HSE12s gives Pd5 Sn1 in C2/m ((010) biaxial strain, ε = +1.5%) a volume of 15.6 Å³ per atom.
LDA predicts that Ag1 Lu1 Mg2 in F-43m has a density of states within about 0.2 eV of the Fermi level of 0.613 states/eV per atom and a mean Fermi velocity of 4.879 10⁵ m/s.
LDA predicts that Bi4 Cl4 O1 S1 Se2 in Cm (+3% [001] uniaxial strain) has an energy relative to the unstrained cell of 1.937 meV/atom and a uniaxial stress, positive in tension of 0.853 GPa.
LDA gives Ga2PSb in P3m1 (+1% uniaxial strain along [1-100]) a density of states within about 0.2 eV of the Fermi level of 0.057 states/eV per atom.
HSEsol+SOC predicts that Hf1 Mo2 S8 W1 in P-6m2 has a calculated band gap of 0.00 eV.
PBEsol gives CeIrSi3 in I4mm a calculated band gap of 0.00 eV. When it is measured, the band gap is 0 eV (a metal, no gap).
PBEsol gives Na2In2OSe3 in C2 a formation energy of -0.95 eV per atom.
PET-MAD-S 1.6 (machine-learned potential) predicts that V2MoAl in Ama2 has a lowest optical phonon at the zone centre (negative if imaginary) of 138.7 cm⁻¹.
LDA predicts that W5Mo3 in P-4m2 (remark: doubtful) has a density of states within about 0.2 eV of the Fermi level of 0.474 states/eV per atom.
BEEF-vdW predicts that Ag1 Al3 in Pmmm has a lowest optical phonon at the zone centre (negative if imaginary) of 89.26 cm⁻¹.
PBEsol+D3(BJ) gives Ca3Zn in Pm-3m (remark: doubtful) a mean Fermi velocity of 2.349 10⁵ m/s.
HSE06 predicts that ordered AgIn0.5Al0.5SSe in P1 (remark: without LO-TO splitting) has a highest zone-center phonon of 423 cm⁻¹.
PET-MAD-S 1.6 (machine-learned potential) gives Al1 As1 Ga2 N2 in P3m1 a volume of 14.2 Å³ per atom.
PBEsol predicts that AgAl5 in P-3m1 has a density of states within about 0.2 eV of the Fermi level of 0.400 states/eV per atom, a Drude plasma energy (mean over directions) of 8.877 eV, a Drude plasma energy (in the basal plane) of 9.307 eV, a Drude plasma energy (along c) of 7.947 eV, a resistivity times mean free path, ρλ (mean over directions) of 7.230 10⁻¹⁶ Ω m² and a resistivity times mean free path, ρλ (in the basal plane) of 6.635 10⁻¹⁶ Ω m².
PBEsol gives ordered CdIn0.5Ga1.5O4 in R-3m a formation energy of -1.65 eV per atom.
r2SCAN+SOC gives Co3SiAl2 in P4/mmm a density of states within about 0.2 eV of the Fermi level of 0.324 states/eV per atom, a largest spin moment on one atom of 0.664 μB and a largest orbital moment on one atom, in size of 0.013 μB.